First-principles data

Task: estimate the WC result for CrLiCs₂H₆ (#164).
Answer: enthalpy of formation -0.2 eV per atom

Q: What does PET-OMat-S (machine-learned potential) give for RuLaSi₂ (#63)?
A: The enthalpy of formation is -0.7 eV per atom.

Task: estimate the AM05 result for Al₅Co₄Ta (#123) (remark: doubtful: it includes the strain energy of another functional's geometry).
Answer: enthalpy of formation -0.5 eV per atom

Q: What does r²SCAN give for CuAu₃ (#59)?
A: The enthalpy of formation is 0.0 eV per atom.
When CuAu3 (phase not stated) is measured, the formation enthalpy is -16.1 kJ/mol (298 K).

Task: estimate the GGA-PBEsol result for IrPtBaSi₂ (#119).
Answer: enthalpy of formation -0.8 eV per atom

Q: What does optB88-vdW give for Zn₃NiLa₂ (#25)?
A: The enthalpy of formation is -0.4 eV per atom.

Task: estimate the DFT-LDA result for In₂Cu₂Pd₃ (#12) (remark: doubtful: it includes the strain energy of another functional's geometry).
Answer: enthalpy of formation -0.3 eV per atom

Q: What does GGA-PBEsol give for Rh₄MnHf₅ (#123)?
A: The enthalpy of formation is -0.7 eV per atom.

Task: estimate the BEEF-vdW result for Cu₂La₂CSi₂ (#12) (remark: doubtful: it includes the strain energy of another functional's geometry).
Answer: enthalpy of formation -0.3 eV per atom

Task: estimate the PET-OMat-S (machine-learned potential) result for D03-ordered AlFe₃.
Answer: enthalpy of formation -0.2 eV per atom
When it is measured, the formation enthalpy is -78 kJ/mol (assessed experimental data).

Q: What does MACE-MPA-0 (machine-learned potential) give for Zn₃Pd₂Ce (#191)?
A: The enthalpy of formation is -0.6 eV per atom.

Task: estimate the GGA-PBEsol result for Be₂CsI₅ (#5).
Answer: enthalpy of formation -1.0 eV per atom